DFT results

Q: What does r²SCAN give for Ag₃ZnPt₄La₂ [C222] (remark: without LO-TO splitting)?
A: The top zone-centre optical mode is 182 cm-1.

Q: What does GGA-PBEsol give for SrCuBiF [P4/nmm] (remark: without LO-TO splitting)?
A: The top zone-centre optical mode is 300 cm-1.

Task: estimate the r2SCAN+rVV10 result for Mg6SO3Se2 [P1] (+2% biaxial strain in the (100) plane).
Answer: E_strain 6.153 meV atom⁻¹ and average in-plane stress (tensile positive) 2.827 GPa

Q: What does revTPSS give for GaCuRhTi [F4̄3m]?
A: The enthalpy of formation is -0.5 eV/atom.

Task: estimate the r2SCAN+rVV10 result for MnCaBr₄Cl₂ [C2].
Answer: cell volume per atom 28 Å³ per atom

Task: estimate the r2SCAN+D4 result for CaNa₂KH₅ [Immm].
Answer: static relative permittivity 69

Q: What does HSE03 give for NiRh₄ [I4/m] (at 5 GPa)?
A: The lowest zone-center optical phonon frequency (negative if imaginary) is 149.7 cm-1.

Task: estimate the r²SCAN result for PdPtFeTa [I4̄m2] (-1% biaxial strain in the (001) plane).
Answer: cell volume per atom 15 Å³ per atom

Task: estimate the MACE-MPA-0 (machine-learned potential) result for SnBi₂CaO₆ [R3].
Answer: elastic stiffness coefficient c44 29.11 GPa, Poisson's ratio (Voigt–Reuss–Hill average) 0.364, v_L (polycrystal) 3.851 km s⁻¹, transverse sound velocity v_t of the polycrystalline aggregate 1.783 km s⁻¹ and Debye temperature Θ_D from the average sound velocity 240.8 K

Q: What does r²SCAN give for B₄N₃P [Cm] (-1% biaxial strain in the (001) plane)?
A: The lattice constant a is 8.999 angstrom, the cell parameter along the b axis is 2.701 angstrom, the c lattice constant is 4.794 angstrom, the density ρ is 3.364 g/cc, the avg. NN distance r_NN is 1.612 angstrom and the minimum first-shell coordination distance d_min of N is 1.555 angstrom.

Task: estimate the optB88-vdW result for Hg₃Cd₄S₆Se [R3m] (at 1 GPa).
Answer: cell volume per atom 26 Å³ per atom

Q: What does optB88-vdW give for AlCuIrNb [F4̄3m]?
A: The enthalpy of formation is -0.5 eV/atom.

Q: What does HSE give for TiSi4C5 [I-4m2]?
A: The calculated direct band gap is 1.858 eV.

Task: estimate the HSE result for Cd₃PbS₄ [Cm] (+1% biaxial strain in the (100) plane).
Answer: calculated direct band gap 2.729 eV, E_strain 1.057 meV atom⁻¹ and average in-plane stress (tensile positive) 0.627 GPa

Task: estimate the HSE result for InSnRbBr₄Cl₂ [C2].
Answer: calculated band gap E_g 3.2 eV

Task: estimate the GGA-PBEsol result for ordered SrGe₂Sb₁.₅As₀.₅ [Cm] (on the lattice of Sr2Sn4Sb3As).
Answer: lowest zone-center optical phonon frequency (negative if imaginary) 23.45 cm-1

Q: What does HSE give for NiCo₂Y₃ [P4/mmm]?
A: The average DOS within approximately ±0.4 eV of the Fermi level is 0.443 states/eV per atom, the spin polarization near the Fermi level is 19.44 % and the largest on-site spin moment is 1.567 Bohr magnetons.

Task: estimate the GGA-PBEsol result for SiS₂ [Pna2₁] (remark: without LO-TO splitting).
Answer: top zone-centre optical mode 562 cm-1
Measurements on SiS2 (bulk chain structure of edge-sharing tetrahedra, Ibam) find a highest zone-centre phonon of 630 cm⁻¹ (Raman).

Task: estimate the SevenNet-l3i5 (machine-learned potential) result for Mo₄WNb [Cmmm].
Answer: bulk modulus B_0 257 GPa

Task: estimate the vdW-DF-cx result for AgLi₄Br₅ [R3m].
Answer: calculated band gap E_g 2.7 eV

Q: What does r2SCAN+SOC give for InBY₄Sb₆ [Cm]?
A: The average DOS within approximately ±0.4 eV of the Fermi level is 0.189 states/eV per atom.

Q: What does MS0 give for Sn₂Si [P3m1]?
A: The calculated band gap E_g is 0.0 eV.

Q: What does DFT-LDA give for Al₃P₂As [I4̄m2] (+0.5% biaxial strain in the (001) plane)?
A: The calculated direct band gap is 1.759 eV.

Q: What does GW (G0W0@r2SCAN) give for ordered Cs₀.₅K₀.₅MgSb₀.₂₅As₀.₇₅ [I4mm]?
A: The calculated direct band gap is 2.000 eV.